{"formula": "Ag5InAsO6", "sg": "P312", "xc": "SevenNet-0 (machine-learned potential)", "K0 [GPa]": 114}
{"formula": "antifluorite Rb2S", "sg": "#225", "xc": "PET-OMat-S (machine-learned potential)", "K0 [GPa]": 16}
{"formula": "Ta", "sg": "Im-3m", "xc": "SCAN", "K0 [GPa]": 212, "observed": "bulk modulus 200 GPa (300 K)"}
{"formula": "NaCl-type SrS", "xc": "PBEsol", "K0 [GPa]": 53, "observed": "bulk modulus 58 GPa"}
{"formula": "WC-type CrC", "sg": "#187", "xc": "PBEsol", "K0 [GPa]": 372}
{"formula": "Ti2Ru4NiAl3", "sg": "P4mm", "xc": "PET-OMat-S (machine-learned potential)", "K0 [GPa]": 189}
{"formula": "h-ScN", "sg": "#194", "xc": "SevenNet-l3i5 (machine-learned potential)", "K0 [GPa]": 126, "observed": "ScN (Fm-3m): bulk modulus 221 GPa (powder, synchrotron XRD in a diamond anvil cell to 53.9 GPa)"}
{"formula": "orthorhombic HfZr2VN4", "sg": "#25", "xc": "SevenNet-l3i5 (machine-learned potential)", "K0 [GPa]": 252}
{"formula": "rhombohedral In2GaAlS6", "sg": "#146", "xc": "MACE-MPA-0 (machine-learned potential)", "K0 [GPa]": 71}
{"formula": "trigonal CsTlCl2", "sg": "#164", "xc": "PBE", "K0 [GPa]": 15}
{"formula": "L12 Au3Ag", "sg": "Pm-3m", "xc": "PET-OMat-S (machine-learned potential)", "K0 [GPa]": 122}
{"formula": "ZnGeCS", "sg": "Pmm2", "xc": "PET-MAD-S 1.6 (machine-learned potential)", "K0 [GPa]": 106}